First-principles data

CuAu-ordered In$_{0.5}$Ga$_{0.5}$P
functional: GGA-PBE
volume: 23.7 Å³/atom

CdPbP2 (P-4m2), at 2 GPa
functional: AM05
volume: 26.0 Å³/atom

MnP-type nickel monosilicide, under uniaxial strain of -0.5% in the [010] direction
functional: AM05
volume: 11.7 Å³/atom
experiment: unstrained NiSi (Pnma): volume = 12.15 Å³/atom (diffraction)

BaFCl (No. 129), under biaxial strain of -1.5% in the (100) plane
functional: PET-OMat-S (machine-learned potential)
volume: 23.9 Å³/atom
experiment: unstrained BaFCl (P4/nmm): volume = 23.56 Å³/atom (diffraction)

Sr2Hf2O5Te (I422), at 2 GPa
functional: GGA-PBEsol
volume: 16.1 Å³/atom

ordered Sc$_{0.5}$In$_{0.5}$N (No. 123), under uniaxial strain of -0.5% in the [110] direction
functional: r²SCAN
volume: 12.1 Å³/atom

ordered Ga$_{0.75}$In$_{0.25}$N (No. 12)
functional: SevenNet-l3i5 (machine-learned potential)
volume: 11.2 Å³/atom

orthorhombic dimolybdenum carbide, external pressure of 7.5 GPa
functional: GGA-PBEsol
volume: 11.9 Å³/atom

Sr$_{3}$CoAlO$_{6}$ (No. 167)
functional: PBE+U
volume: 12.7 Å³/atom

t-zirconia
functional: PET-OMat-S+D3(BJ) (machine-learned potential)
volume: 11.3 Å³/atom
experiment: volume = 11.13 Å³/atom (diffraction)

Al$_{3}$V$_{3}$N$_{8}$ (No. 6)
functional: SevenNet-l3i5 (machine-learned potential)
volume: 12.4 Å³/atom

ordered Sn$_{0.5}$Ge$_{0.5}$O$_{2}$ (No. 216)
functional: DFT-LDA
volume: 24.1 Å³/atom

silica (No. 9), under uniaxial strain of -3% in the [100] direction
functional: PET-OMAD-S (machine-learned potential)
volume: 15.3 Å³/atom
experiment: unstrained SiO2 (Cc): volume = 14.74 Å³/atom (diffraction)

Al$_{4}$P$_{2}$BiSb (No. 25)
functional: MACE-MPA-0 (machine-learned potential)
volume: 25.4 Å³/atom

strontium stannate (No. 74)
functional: PBE+D3(BJ)
volume: 13.8 Å³/atom
experiment: SrSnO3 (Pnma): volume = 13.07 Å³/atom (diffraction)

TlGaSSe (No. 187)
functional: DFT-LDA
volume: 24.7 Å³/atom

antiperovskite Sc$_{3}$InN (No. 221)
functional: GGA-PBE
volume: 17.9 Å³/atom
experiment: volume = 17.60 Å³/atom (diffraction)

Hf2ZrCP (R3m)
functional: GGA-PBEsol
volume: 16.8 Å³/atom

ordered TiSi$_{0.5}$Ge$_{0.5}$ (No. 51), under biaxial strain of +2% in the (010) plane
functional: GGA-PBEsol
volume: 17.1 Å³/atom

Hf2TaTiO8 (P-4m2)
functional: GGA-PBE
volume: 10.9 Å³/atom

rock-salt GeSe (Fm-3m)
functional: PET-MAD-S 1.6 (machine-learned potential)
volume: 22.4 Å³/atom
experiment: GeSe (Pnma): volume = 22.91 Å³/atom (diffraction)

Cd$_{3}$SeTe$_{2}$ (No. 44), under biaxial strain of -0.75% in the (010) plane
functional: WC
volume: 32.1 Å³/atom

LiBi$_{2}$ (No. 63)
functional: MACE-MPA-0 (machine-learned potential)
volume: 28.1 Å³/atom

half-Heusler lanthanum platinum bismuthide
functional: r²SCAN
volume: 27.8 Å³/atom

Zn$_{3}$PbSSe$_{2}$Te (No. 6)
functional: PET-OMAD-S (machine-learned potential)
volume: 26.1 Å³/atom

ordered Sn$_{0.5}$Ge$_{0.5}$Se (No. 31), under biaxial strain of -0.8% in the (010) plane
functional: rev-vdW-DF2
volume: 25.0 Å³/atom

sodium orthovanadate (No. 121), under biaxial strain of +0.8% in the (001) plane
functional: GGA-PBE
volume: 15.4 Å³/atom

In$_{2}$GaAl$_{3}$N$_{6}$ (No. 8)
functional: GGA-PBEsol
volume: 12.1 Å³/atom

ordered Cd$_{0.5}$Zn$_{0.5}$BrI (No. 25)
functional: DFT-LDA
volume: 31.3 Å³/atom

Na$_{2}$Nb$_{3}$S$_{6}$ (No. 155), under uniaxial strain of +2% in the [0001] direction
functional: PET-MAD-S 1.6 (machine-learned potential)
volume: 20.0 Å³/atom

Cs2AgBiCl6 double perovskite (Fm-3m), -1.2% biaxial strain in the (111) plane
functional: CHGNet 0.3.0 (machine-learned potential)
volume: 32.6 Å³/atom
experiment: unstrained Cs2AgBiCl6 (Fm-3m): volume = 31.43 Å³/atom (293 K, diffraction)

BiSb$_{3}$Te$_{6}$ (No. 160)
functional: PBE+D3(BJ)
volume: 32.0 Å³/atom